Calculated properties

DFT (PBE) gives HfSi7C8 in P3m1 an average volume per atom of 11.2 Å³ per atom.
DFT (PBEsol) gives Se in P3121 a me* of 0.09 m_e.
GFN1-xTB (tight binding) gives In3Ga4P7 in R3m an elastic stiffness constant C44 of 29.11 GPa.
GLLB-SC predicts that Zn2STe in P-4m2, No. 115 (-2.25% biaxial strain in the (110) plane, other dimensions held) has a calculated electronic band gap of 1.79 eV. Measurements on unstrained ZnS0.5Te0.5 (alloy) find a band gap of 2.36 eV.
DFT (PBEsol) gives α-Sn2P2O7 in P21/c, No. 14 (-1.5% biaxial strain in the (001) plane, other dimensions held) an average distance from each atom to its closest neighbor of 1.636 Å, a minimum distance from O to its nearest neighbors of 1.519 Å and a maximum distance from O to its first-shell neighbors of 1.589 Å.
DFT (PBEsol) gives Sb2AlFeO6 in Pmm2 (on the lattice of Sb2RuFeO6) a magnetic moment of 0.50 μB per atom.
DFT (PBEsol) gives ZrTi3Si4 in Pm, No. 6 (-0.75% biaxial strain in the (001) plane) a maximum distance from Si to its first-shell neighbors of 2.848 Å and a lattice strain Δd/d0 of the (001) planes of 0.666 %.
PBE+D3(BJ) predicts that ZrTiSe4 in P2/m, No. 10 (+1.2% biaxial strain in the (100) plane) has a density of states within about 0.2 eV of the Fermi energy of 0.197 states/eV per atom, a strain energy of 2.334 meV/atom and a mean in-plane stress σ∥ (positive = tensile) of 1.482 GPa.
DFT (PBEsol) predicts that HfZrTi2Nb2N6 in P3m1 (-1.2% biaxial strain in the (0001) plane) has an average volume per atom of 10.3 Å³ per atom.
HSE06@PBE gives KBiO2 in R-3m, No. 166 a calculated electronic band gap of 1.88 eV.
MACE-MPA-0 (machine-learned potential) predicts that FeB-type TiSi in Pnma (+2% biaxial strain in the (100) plane) has a strain energy of 8.160 meV/atom and a mean in-plane stress σ∥ (positive = tensile) of 4.414 GPa.
DFT-LDA predicts that V2RuCoSi2 in R-3m, No. 166 (-0.5% biaxial strain in the (0001) plane) has a density of states within about 0.2 eV of the Fermi energy of 0.956 states/eV per atom.
DFT (PBE) predicts that A15 Nb3Os in Pm-3n, No. 223 (+2% uniaxial strain along [001], other dimensions held) has a density of states within about 0.2 eV of the Fermi energy of 0.689 states/eV per atom, a strain energy of 8.152 meV/atom and a longitudinal stress in uniaxial tension (+) or compression (−) of 7.994 GPa.
DFT (PBEsol) predicts that Ba2BiNbO6 in P4/mmm, No. 123 has an average volume per atom of 15.6 Å³ per atom.
LAK gives LuGaO3 in P63/mmc a hole effective mass (harmonic mean over directions) of 1.123 m_e.
MACE-MPA-0 (machine-learned potential) predicts that CoCdZn2O4 in Pm, No. 6 has a lowest ω_opt(Γ) (< 0 if imaginary) of 64.00 1/cm.
PET-MAD-S 1.6 (machine-learned potential) gives Hf3CN2 in C2/m, No. 12 a lowest ω_opt(Γ) (< 0 if imaginary) of 99.17 1/cm.
HSE03 gives SbAlSe2Te in R3m, No. 160 (on the lattice of SbGaSe2Te) a calculated electronic band gap of 0.41 eV.
DFT-LDA gives In2TeSe in R3m, No. 160 a lowest ω_opt(Γ) (< 0 if imaginary) of 36.28 1/cm.
PBE+D3(BJ) gives Hf2SSe3 in P3m1, No. 156 (+2.4% uniaxial strain along [11-20], other dimensions held) an average distance from each atom to its closest neighbor of 2.621 Å, a minimum distance from Se to its nearest neighbors of 2.659 Å and a maximum distance from Se to its first-shell neighbors of 2.693 Å.
hybrid DFT (HSE06) gives Y2Ga2AlN5 in I-4m2, No. 119 a calculated electronic band gap of 2.15 eV.
DFT (r2SCAN) gives RbScO2 in P63/mmc, No. 194 (-3% biaxial strain in the (0001) plane) an average volume per atom of 13.9 Å³ per atom. In experiments on unstrained RbScO2 (P63/mmc), the volume is 14.63 Å³/atom (diffraction).
DFT (PBE) gives YAl3N4 in Cmmm (+3% biaxial strain in the (001) plane) (remark: without LO-TO splitting) a highest Γ-point phonon frequency of 681 1/cm.
optB88-vdW gives Ta5TiC6 in C2/m, No. 12 (remark: doubtful: it includes the strain energy of another functional's geometry) a heat of formation of -0.82 eV atom⁻¹.
WC gives Mn2Co2N in P4/mmm, No. 123 (+2% biaxial strain in the (110) plane) a calculated electronic band gap of 0.00 eV.
DFT (r2SCAN) predicts that NbO2 in I41/amd, No. 141 has an average volume per atom of 11.8 Å³ per atom. In experiments on NbO2 (I41/a), the volume is 11.72 Å³/atom (diffraction).
GLLB-SC predicts that a sheet of Sn3Ge5S4Se4 (+1% biaxial strain in its plane) has a me* of 0.21 m_e.
revPBE predicts that Hf2Ta3N5 in R-3m, No. 166 (remark: doubtful) has a density of states within about 0.2 eV of the Fermi energy of 0.363 states/eV per atom.
DFT (PBEsol) predicts that cubic CsPbBr3 in Pm-3m, No. 221 (-2.4% uniaxial strain along [110]) has a me* of 0.19 m_e.
PBE0@PBE predicts that Mg2H2SnO5 in Imm2, No. 44 has a calculated minimum direct band gap of 5.042 eV.
LAK gives Ti2SiGe in C2/m a density of states within about 0.2 eV of the Fermi energy of 0.513 states/eV per atom and an average Fermi velocity of 3.648 10⁵ m/s.
GFN1-xTB (tight binding) predicts that InGaPAs in P3m1, No. 156 (at 4 GPa) has an average volume per atom of 23.1 Å³ per atom.